Computed values

r2SCAN+rVV10 gives platinum(II) sulfide (PtS) (No. 131) a net moment of 0.00 μB/atom.

HSE06 gives La3NbO7 (Pnma) a volume of 15.1 Å³/atom. In experiments on it, the volume is 14.94 Å³/atom (diffraction).

r2SCAN+rVV10 predicts that neutral V_Ag in TlAg2AlS4 (No. 82) has a change of the net moment by a vacancy of 0.00 μB.

r2SCAN gives TaNbAu2 (P4mm) a calculated band gap of 0.00 eV.

r2SCAN+rVV10 predicts that the CaIn2Se4 (100) surface (No. 62) (remark: perhaps lowered by a distortion) has a surface energy of 0.58 J/m2.

r2SCAN predicts that NiPt3Si2 (No. 115) has an energy of formation of -0.63 eV/atom.

r2SCAN, with faces that a learned potential relaxed and DFT didn't predicts that TaS (P-6m2) (face: (0 0 1)) has a formation energy of a 5 nm particle, from slabs that a learned potential relaxed and DFT didn't of -0.651 eV per atom.

r2SCAN+rVV10 gives NiMnFeNbO6 (R3) a shear modulus of 70 GPa and a Young's modulus of 187 GPa.

HSE06 gives Ca2SiB2O7 (No. 113) a calculated least direct gap of 7.86 eV.

r2SCAN predicts that ScHf2TaC4 (No. 166) has a density of 10.76 g/cm³, an energy above competing phases of 73 meV/atom, a cohesive energy of 7.78 eV/atom and a states at Fermi level of 0.15 per eV per atom.

r2SCAN gives MgZrRh2 (No. 225) a net moment of 0.00 μB/atom.

r2SCAN gives CsSc3O5 (No. 155) a calculated least direct gap of 4.55 eV.

r2SCAN predicts that Mg3Pt5B (No. 193) has a calculated band gap of 0.00 eV.

r2SCAN gives LiRh3O6 (Pnma) a volume of 10.7 Å³/atom.

G₀W₀@r2SCAN predicts that Li10Be3O8 (No. 13) (start: r²SCAN) has a least direct gap by G0W0 from r2SCAN of 8.39 eV and an excess of the least direct gap over the band gap by G0W0 from r2SCAN of 0.03 eV.

r2SCAN+rVV10 gives BaSi(PO4)N (No. 154) a calculated band gap of 4.18 eV.

r2SCAN gives Y10AlGe5 (No. 38) a shear modulus of 53 GPa and a Young's modulus of 127 GPa.

r2SCAN+rVV10 predicts that HgAl2TeSe3 (P1) has a shear modulus of 20 GPa and a Young's modulus of 52 GPa.

r2SCAN predicts that CaLa7Bi7TeO32 (No. 3) has a volume of 14.6 Å³/atom.

r2SCAN+rVV10 gives Ca4BiI5 (No. 12) a density of 4.35 g/cm³, an energy above competing phases of 6 meV/atom and a cohesive energy of 3.53 eV/atom.

r2SCAN predicts that RbZr4N5 (No. 166) has a share of the equilibrium shape on its main form of face of 59 %, an elongation of the equilibrium shape of 1, a sphericity of the equilibrium shape of 0.67 and a formation energy of a 5 nm particle of -1.560 eV per atom.

r2SCAN predicts that Ca7Ti8TcO24 (No. 25) has an energy of formation of -3.28 eV/atom.

HSE06 gives zinc fluorosilicate (ZnSiF6) (No. 148) a calculated band gap of 8.62 eV.

r2SCAN gives the LiRuAlSi (111) surface (No. 216) (remark: on the Al side of (111), next to Al and Ru) a barrier to splitting gaseous H2 in r2SCAN of 0.46 eV, a transition-state energy for splitting H2 in r2SCAN of 0.46 eV and an energy of H2's fragments side by side in r2SCAN of -0.47 eV.